[DFT-r2SCAN] Ga₄Au₃IrLa₂ [P-4m2]: interband ε2 (3 eV) = 9.6, interband ε2 (5 eV) = 7.9
[r²SCAN+rVV10 shifted to the HSE06 gap] AuAs₂F₁₂ [P-1]: onset of direct absorption at 1 per μm = 3.21 eV, calculated onset above band gap = 0.03 eV, onset of direct absorption at 10 per μm = 5.78 eV, direct absorption at 589 nm = 0.00 per μm, efficiency of an ideal solar cell 0.5 μm thick by direct absorption = 0.5 %
[r²SCAN+rVV10] NbCuK₂S₄ [Fddd]: mean Bader basin volume (K) = 22.2 Å³, mean Bader basin volume (Cu) = 13.6 Å³, mean Bader basin volume (Nb) = 14.1 Å³, mean Bader basin volume (S) = 33.1 Å³
[DFT-r2SCAN] cubic K₂NiFeC₆N₆: volume = 16 Å³/atom; vs measured: volume 15.44 Å³/atom (diffraction)
[DFT-r2SCAN] InAg₇F₁₂ [R-3]: electrons per atom (filled shells, F 2p) = 5.6, band centre from the Fermi level (filled shells, F 2p) = -3.88 eV
[DFT-r2SCAN] CuLa₃O [Pnma]: resistivity times mean free path along worst axis = 37.5 ×10⁻¹⁶ Ω m²
[r²SCAN+rVV10] SnSe (tin selenide) [I4/m]: mean electron effective mass = 0.48 m_e
[DFT-r2SCAN] Nb₂CaLiO₆F [I-4m2]: volume = 13 Å³/atom